Simulation summary

tetragonal NaBaHfBiO$_{6}$ (space group P4/nmm); HSEsol; computed energy band gap: 3.02 eV
Zn2PBr, sheet; RPBE; computed energy band gap: 0.57 eV
MgCaCl$_{4}$, sheet; HSE; computed energy band gap: 6.88 eV
trigonal Co$_{3}$Ni$_{4}$Sn$_{4}$ (space group P3m1); DFT-LDA; computed energy band gap: 0.00 eV
MgCdZn2O4 (space group Pm), +1.5% shear strain between [100] and [010]; r2SCAN+D3(BJ); computed energy band gap: 1.19 eV
tetragonal CdRh$_{2}$O$_{4}$ (space group I4$_{1}$/amd), at the lattice parameters of MgRh$_{2}$O$_{4}$; HSE06@PBE; computed energy band gap: 2.65 eV
K3Mo2O7Br (space group P63/mmc); HSE03; computed energy band gap: 4.06 eV
HfO6PbSr2 (space group I4/m, #87), cell parameters taken from Sr2HfRuO6; DFT-LDA; computed energy band gap: 3.22 eV
trigonal ordered Ge$_{0.5}$Si$_{0.5}$O$_{2}$ (space group P$\bar{3}$m1), under an applied pressure of 2 GPa; HSE06@PBE; computed energy band gap: 5.79 eV
hexagonal PbMgSSe (space group P6$_{3}$mc); HSE06@PBE; computed energy band gap: 1.90 eV
rhombohedral ordered Sn$_{0.8}$Ge$_{0.2}$S$_{0.2}$Te$_{0.8}$ (space group R3m), (11$\bar{2}$0)-plane biaxial strain: +3%; optB88-vdW; computed energy band gap: 0.30 eV
trigonal PbZnS$_{2}$ (space group P3m1); HSE06@PBE; computed energy band gap: 1.38 eV
tetragonal ordered GaSb$_{0.8}$As$_{0.2}$ (space group I$\bar{4}$m2); GGA-PBE; computed energy band gap: 0.00 eV; vs experiment: GaSb0.8As0.2 (alloy, F-43m): band gap = 0.68 eV (polycrystal, 300 K, optical)
hexagonal InBiS$_{2}$ (space group P$\bar{6}$m2); r2SCAN+SOC; computed energy band gap: 0.00 eV
orthorhombic Ta$_{2}$O$_{5}$ (space group Cmmm), +2% [010] uniaxial strain; GW (G₀W₀@PBE); computed energy band gap: 3.44 eV; vs experiment: Ta2O5 (phase not stated): band gap = 4.0 eV (n-type)
trigonal TaWCrC (space group P$\bar{3}$m1), -2.4% [0001] uniaxial strain; r²SCAN; computed energy band gap: 0.00 eV
orthorhombic ordered Si$_{0.5}$Ge$_{0.25}$Sn$_{0.25}$ (space group Pmm2), +3% [001] uniaxial strain; PBE0; computed energy band gap: 1.13 eV
trigonal MoSSe (space group P3m1), (0001)-plane biaxial strain: -3%; GFN1-xTB (tight binding) (remark: doubtful: it relaxed to a cell whose proportions differ from the given one's by over 8%); computed energy band gap: 0.67 eV; vs experiment: MoSSe (P3m1): optical gap = 1.78 eV (film, 1 layer, 0 K, photoluminescence of the neutral exciton)
orthorhombic Zr$_{2}$CrSi$_{6}$ (space group C222); DFT-LDA; computed energy band gap: 0.00 eV
tetragonal ordered W$_{0.5}$Mo$_{0.5}$O$_{3}$ (space group P4mm); HSE06@PBE; computed energy band gap: 1.81 eV
hexagonal BaPd$_{5}$ (space group P6/mmm), [11$\bar{2}$0]–[1$\bar{1}$00] shear strain: +4.5%; DFT-LDA; computed energy band gap: 0.00 eV
Cs2AgGaBr6 (space group Fm-3m), on the lattice of Cs2AgInBr6; HSEsol; computed energy band gap: 1.12 eV
hexagonal BN; WC; computed energy band gap: 3.45 eV; vs experiment: band gap = 5.96 eV (hexagonal, indirect)
hexagonal ordered W$_{0.5}$Mo$_{0.5}$Se$_{2}$ (space group P$\bar{6}$m2); GW (G₀W₀@PBE); computed energy band gap: 1.21 eV; vs experiment: W0.5Mo0.5Se2 (monolayer, P63/mmc): optical gap = 1.63 eV (monolayer, 12 K, photoluminescence)